First-principles data

Compound & Symmetry & Case & Theory & Remark & Result & experiment \\
\hline
Ga3Al5N7Sb & P3m1 & - & PET-OMat-S (machine-learned potential) & - & C11 261.2 GPa; C12 84.69 GPa; C13 6.73 GPa; C33 71.91 GPa; C44 -1.89 GPa & - \\
CaCu₂Se₂ & No. 164 & - & SevenNet-0 (machine-learned potential) & - & formation energy per atom -0.84 eV per atom & - \\
Fe₂Al₂Si & No. 164 & - & MACE-MPA-0 (machine-learned potential) & without LO-TO splitting & maximum zone-center phonon frequency (no LO-TO splitting) 330 cm^-1 & - \\
HfSe & No. 194 & - & DFT-r2SCAN & - & density of states within about 0.2 eV of the Fermi energy 0.302 states/eV per atom; arithmetic mean of the Voigt and Reuss shear moduli 88.09 GPa; Young's modulus (Voigt–Reuss–Hill average) 217.5 GPa; C11 211.9 GPa; C12 94.10 GPa; C13 90.14 GPa & - \\
HfTa & No. 221 & (001) plane strained biaxially by -2.25%, remaining dimensions unchanged & DFT (LDA) & - & lowest optical phonon frequency at Γ (imaginary shown as negative) 157.8 cm^-1 & - \\
Mg₂Hg₄SSe₅ & No. 156 & - & PET-MAD-S 1.6+D3(BJ) (machine-learned potential) & - & bulk elastic modulus 50 GPa & - \\
LaCdAg₃Si₂ & No. 38 & - & SevenNet-l3i5 (machine-learned potential) & - & bulk elastic modulus 87 GPa & - \\
Ag2AlGaO4 & P2/m & - & SevenNet-0 (machine-learned potential) & - & lowest optical phonon frequency at Γ (imaginary shown as negative) 78.52 cm^-1 & - \\
InB3P3As & Cm & -0.5% biaxial strain in the (001) plane & DFT-HSE06 & doubtful & calculated electronic band gap 0.41 eV & - \\
CuAg₃C₄N₄S₄ & No. 1 & - & PET-OMAD-S (machine-learned potential) & - & V/N 17.0 Å^3/atom & - \\
LuIn₂ & No. 191 & - & SCAN+rVV10 & - & V/N 23.4 Å^3/atom & - \\
wurtzite zinc telluride & No. 186 & -1.6% isotropic strain within the (101̄0) plane & DFT-HSE06 & - & calculated E_g^dir 2.250 eV; hole effective mass (harmonic mean over directions) 0.308 m0; strain energy per atom 4.579 meV per atom; ⟨σ_∥⟩ (tension positive) -1.543 GPa & ZnTe (P63mc): band gap = 2.3 eV (nanostructure, micro-photoluminescence of single nanowires at room temperature); unstrained ZnTe (zincblende, F-43m): hole mass = 0.6 m_e \\
HZO & No. 65 & - & SCAN0 & - & calculated E_g^dir 6.424 eV & - \\
Ta₃Ti₂W₃ & No. 71 & - & BLYP & - & density of states within about 0.2 eV of the Fermi energy 1.074 states/eV per atom & - \\
Zn2SiO4 & I-42d & at 7.5 GPa & DFT-PBEsol & - & calculated E_g^dir 2.969 eV & Zn2SiO4 (willemite, R-3) at ambient pressure: band gap = 5.4 eV \\
TaMoSi & P-62m & - & PET-OMat-S (machine-learned potential) & - & formation energy per atom -0.52 eV per atom & - \\